Calculated properties

Task: estimate the LAK result for RbKO [F-43m].
Answer: average volume per atom 24.0 Å³/atom

Task: estimate the OFR2 result for AlGa$_2$NSb$_2$ [I$\bar{4}$m2].
Answer: average volume per atom 19.9 Å³/atom

Task: estimate the GGA-PBEsol result for pyrochlore Lu2Ti2O7 [Fd-3m] (-0.5% biaxial strain in the (001) plane).
Answer: average volume per atom 11.2 Å³/atom

Q: What does r²SCAN give for Si3GeC6 [Cm] (-1.5% biaxial strain in the (100) plane)?
A: The average volume per atom is 9.9 Å³/atom.

Q: What does GGA-PBEsol give for Cd$_2$Se$_4$TeZn$_3$ [Imm2]?
A: The average volume per atom is 25.6 Å³/atom.

Q: What does r²SCAN give for CuSc$_2$Si$_2$ [P4/mbm]?
A: The average volume per atom is 16.5 Å³/atom.

Task: estimate the rVV10 result for S$_3$Sn$_2$ [P$\bar{3}$m1].
Answer: average volume per atom 24.2 Å³/atom
Experimentally, S3Sn2 (Pnma) has a volume of 23.28 Å³/atom (diffraction).

Task: estimate the GGA-PBEsol result for Al$_2$In$_3$P$_4$Sb [R3m] ((0001)-plane biaxial strain: +4.5%).
Answer: average volume per atom 26.5 Å³/atom